DFT results

Calculations on GeSiB2As4O13 (space group P1) with r2SCAN0 yield a theoretical energy gap of 6.9 eV.
Calculations on InSb3Te6 (space group P21/m) with HSE06 yield a theoretical energy gap of 0.3 eV.
Calculations on Au3Sn2Si3P6 (space group I-43m) with HSE06 yield a theoretical energy gap of 0.3 eV.
With HSE06+D3, we obtain for GeSe2 (space group I41/acd) a theoretical energy gap of 2.3 eV. Measurements on GeSe2 (amorphous) find an optical gap of 2.25 eV.
With r2SCAN, we obtain for Pb2MoO4 (space group P-4) a theoretical energy gap of 0.8 eV.
With HSE06, we obtain for beta-GaSe (space group P63/mmc) a theoretical energy gap of 1.7 eV. In the lab, it shows a band gap of 2.0 eV.
Calculations on Zn(OH)2·H2O (space group P1) with HSE06 yield a theoretical energy gap of 5.3 eV.
With r2SCAN, we obtain for AlReO4 (space group Cmmm) a theoretical energy gap of 0.0 eV.
Calculations on BiTaO4 (space group P-1) with HSE06 yield a theoretical energy gap of 4.3 eV. Measurements on it find a band gap of 3.06 eV (powder, UV-vis diffuse reflectance).
With r2SCAN+rVV10, we obtain for As2Se5 (space group Cc) a theoretical energy gap of 1.1 eV.
With HSE06, we obtain for SiC4 (space group Pn-3m) a theoretical energy gap of 4.7 eV.
With r2SCAN, we obtain for CsPaO3 (space group Pm-3m) a theoretical energy gap of 3.2 eV.